{"compound": "NiRh3Zr8", "space_group": "P422", "method": "PBEsol", "formation energy [eV/atom]": -0.51}
{"compound": "dibarium nitride (Ba2N)", "space_group": "No. 129", "system": "at the lattice parameters of Ba2O", "method": "r2SCAN", "mean distance to the nearest neighbour [Å]": 2.443, "mean distance from the N site to its 5 nearest neighbours [Å]": 2.670}
{"compound": "CaMg5As4", "space_group": "P-3m1", "method": "mBEEF", "formation energy [eV/atom]": -0.88}
{"compound": "AlB4N5", "space_group": "I-4m2", "system": "-2.25% biaxial strain in the (001) plane", "method": "r2SCAN", "lowest optical phonon at the zone centre (negative if imaginary) [cm⁻¹]": 249.3, "mean electronic relative permittivity": 4.524, "long-wavelength refractive index (mean over directions)": 2.127, "birefringence (extraordinary less ordinary index)": 0.037}
{"compound": "Mg4SSeTe2", "space_group": "Amm2", "method": "PET-OMat-S (machine-learned potential)", "remark": "without LO-TO splitting", "highest zone-center phonon [cm-1]": 292}
{"compound": "Ag4SrBaGe2Si2", "space_group": "No. 38", "method": "HSE06", "volume [Å³/atom]": 21.8}
{"compound": "ZnMnNiSr", "space_group": "No. 160", "method": "MACE-MPA-0 (machine-learned potential)", "formation energy [eV/atom]": -0.04}
{"compound": "Ga2O3", "space_group": "R-3", "system": "at 6 GPa", "method": "r2SCAN", "remark": "without LO-TO splitting", "highest zone-center phonon [cm-1]": 721, "lab value": "Ga2O3 (monoclinic beta, C2/m) at ambient pressure: highest zone-centre phonon = 766.9 cm⁻¹ (single crystal, 293 K, polarized micro-Raman)"}
{"compound": "SnPt2Ca2", "space_group": "No. 71", "method": "HSE06", "lowest optical phonon at the zone centre (negative if imaginary) [cm⁻¹]": 78.99}
{"compound": "Ga4InIrY", "space_group": "No. 123", "method": "SevenNet-0 (machine-learned potential)", "bulk modulus [GPa]": 87}
{"compound": "Mg2BaS3", "space_group": "No. 71", "method": "PET-OMat-S (machine-learned potential)", "lowest optical phonon at the zone centre (negative if imaginary) [cm⁻¹]": 69.76}
{"compound": "PtTaS3Se", "space_group": "No. 156", "method": "r2SCAN+D3(BJ)", "density of states within about 0.2 eV of the Fermi level [states/eV per atom]": 0.672}
{"compound": "Al2PtRh", "space_group": "No. 47", "method": "PBEsol", "remark": "without LO-TO splitting", "highest zone-center phonon [cm-1]": 395}
{"compound": "Nb2Ni3RhAl6", "space_group": "I4mm", "method": "PBEsol", "density of states within about 0.4 eV of the Fermi level [states/eV per atom]": 0.482}
{"compound": "LuVO4", "space_group": "Cmcm", "method": "r2SCAN", "remark": "without LO-TO splitting", "highest zone-center phonon [cm-1]": 946, "lab value": "LuVO4 (I41/amd): highest zone-centre phonon = 899 cm⁻¹ (Raman)"}
{"compound": "TiSnO4", "space_group": "Pmma", "system": "2 + 2 superlattice", "method": "r2SCAN", "mean lattice thermal conductivity at 300 K [W/(m K)]": 9.639, "mean lattice thermal conductivity at 300 K with a single isotope of each element [W/(m K)]": 9.710}
{"compound": "Pb2MgSnTe4", "space_group": "R3m", "system": "-1% biaxial strain in the (11-20) plane", "method": "HSE06", "volume [Å³/atom]": 31.5}
{"compound": "Nb3B2", "space_group": "No. 127", "method": "r2SCAN", "volume [Å³/atom]": 12.7}
{"compound": "Ti2Si5C7", "space_group": "No. 160", "method": "HSE06", "formation energy [eV/atom]": -0.22}
{"compound": "CsSiH3", "space_group": "P21/m", "method": "LDA", "shear modulus (Hill average) [GPa]": 6.08, "Young's modulus (Hill average) [GPa]": 16.05, "Poisson's ratio (Hill average)": 0.319, "longitudinal speed of sound in a polycrystal [km/s]": 2.773, "transverse speed of sound in a polycrystal [km/s]": 1.429}
{"compound": "6H-SiC", "space_group": "P63mc", "system": "+0.8% biaxial strain in the (0001) plane", "method": "WC", "calculated band gap [eV]": 1.92, "lab value": "unstrained SiC (6H, P63mc): band gap = 3.0 eV (300 K)"}
{"compound": "Na6O2S", "space_group": "P-31m", "method": "HSE06", "calculated band gap [eV]": 2.21}
{"compound": "PbK2SSe", "space_group": "No. 11", "method": "PET-OMAD-S (machine-learned potential)", "volume [Å³/atom]": 35.6}
{"compound": "InHfZn", "space_group": "I4mm", "method": "r2SCAN", "resistivity from phonons at 300 K (in the basal plane) [μΩ cm]": 15.83, "resistivity from phonons at 300 K (along c) [μΩ cm]": 47.74, "electron-phonon coupling constant λ": 0.443, "electrons' mean free path at 300 K [nm]": 6.773}